crystal; space group; case; method; result; measured
cubic La3YS4 (lanthanum yttrium sulfide); Pm-3m; -; PET-OMAD-S (machine-learned potential); formation energy -2.06 eV/atom; -
rock salt CaSe; Fm-3m; uniaxial [001] strain of +2%; DFT (PBE); "energy relative to the unstrained cell 3.013 meV/atom; uniaxial stress, positive in tension 1.770 GPa"; -
orthorhombic NbWAl6 intermetallic; Cmmm; -; PET-OMat-S (machine-learned potential); volume 15.6 Å³/atom; -
CaC2-I; -; -; r2SCAN meta-GGA; volume 16.0 Å³/atom; CaC2 (P-1): volume = 16.32 Å³/atom (diffraction)